DFT results

* sinoite (disilicon dinitride oxide), -3.6% biaxial strain in the (010) plane: DFT-PBE V/N 11.6 Å³/atom; vs observed: unstrained Si2N2O (Cmc21): volume 11.81 Å³/atom (diffraction)
* CdMnS2 (space group No. 8): DFT-PBEsol V/N 22.8 Å³/atom
* Heusler LaCu2In, -1.5% uniaxial strain along [111]: DFT-PBEsol V/N 19.4 Å³/atom; vs observed: unstrained LaCu2In (Fm-3m): volume 20.04 Å³/atom (diffraction)
* Y3Si6N11 (space group No. 100): DFT-r2SCAN orientationally averaged effective hole mass (harmonic average) 1.546 m0
* ZnSiN2 (zinc silicon nitride) (space group No. 156), -1.2% biaxial strain in the (0001) plane: PET-OMat-S (machine-learned potential) V/N 10.6 Å³/atom
* AuGaOTe (space group R3m), at 2 GPa: DFT (LDA) density of states within about 0.2 eV of the Fermi energy 0.275 states/eV per atom
* SnSiO4 (space group No. 9): SevenNet-0 (machine-learned potential) G_Hill 10.95 GPa, polycrystalline Young's modulus (Hill) 27.65 GPa, ν (Hill average) 0.262, polycrystalline longitudinal sound velocity 3.583 km/s, transverse acoustic velocity vT in polycrystalline form 2.034 km/s, ΘD (elastic) 240.2 K
* cubic SrVO3 (space group No. 221): DFT-PBE a 3.872 Å, theoretical density 5.336 g/cc, nearest-neighbor distance averaged over all atoms 2.096 Å, shortest O nearest-neighbour distance 1.936 Å, longest center-to-vertex distance in the O coordination polyhedron 1.936 Å; vs observed: a = 3.842 Å (cubic perovskite, powder X-ray diffraction)
* Nb4AsP3 (space group C2), +4.5% shear strain between [001] and [010]: DFT-r2SCAN strain energy Es 10.85 meV/atom, shear stress τ 4.806 GPa
* InSe (indium(II) selenide) (space group No. 160), +1.5% biaxial strain in the (0001) plane: PBE+D3 (remark: without LO-TO splitting) highest optical phonon frequency at Γ 214 1/cm; vs observed: unstrained InSe (γ (3R), R3m): highest zone-centre phonon 225 cm⁻¹ (single crystal, A1 nonpolar mode, Raman scattering)
* In2Al3B3N8 (space group Pm): r2SCANh computed electronic band gap 3.11 eV
* GaInN2 (space group No. 26): DFT-PBE electron effective mass m* 0.05 m0
* PtPd (space group I41/amd), +1.2% shear strain between [001] and [110]: DFT-PBE density of states within about 0.2 eV of the Fermi energy 2.001 states/eV per atom, avg. Fermi velocity vF 2.627 10⁵ m/s, strain energy Es 0.464 meV/atom, shear stress τ 0.855 GPa
* SnBiSbTe4 (space group No. 160): optB86b-vdW V/N 33.2 Å³/atom
* TaW3GeSi7 (space group Cm), +4.5% uniaxial strain along [010]: DFT-r2SCAN strain energy Es 23.89 meV/atom, applied uniaxial stress (σ > 0 for tension) 12.80 GPa
* Pb2Mg3S4Se (space group No. 44): DFT-PBEsol V/N 27.5 Å³/atom
* B2 LuAu (space group No. 221): LAK density of states within about 0.2 eV of the Fermi energy 0.462 states/eV per atom, avg. Fermi velocity vF 7.967 10⁵ m/s
* FeCoNi2 (space group Pmma), +0.8% biaxial strain in the (001) plane: EAM (force field) strain energy Es 1.340 meV/atom, mean in-plane stress σ∥ (positive = tensile) 2.389 GPa
* SbBiO4 (space group Cmcm): DFT-PBEsol B0 107 GPa
* Cr2BiBr2I (space group No. 25): r2SCAN+rVV10 density of states within about 0.2 eV of the Fermi energy 0.381 states/eV per atom, electron spin polarization in an energy window around EF 84.63 %, maximum site-projected spin moment 3.703 μ_B
* CdZnW2O8 (space group No. 3): DFT-PBE V/N 12.3 Å³/atom
* RbBiF4 (space group No. 166): DFT-PBEsol (remark: without LO-TO splitting) highest optical phonon frequency at Γ 421 1/cm
* 4H-SiC (space group P63mc), started as P63mc (form 1): DFT-PBE (remark: doubtful: it includes the strain energy of another functional's geometry) total energy with respect to the P3m1 structure -550.6 meV/atom
* TiB (space group Pnma), +1.6% biaxial strain in the (001) plane: optB88-vdW density of states within about 0.2 eV of the Fermi energy 0.511 states/eV per atom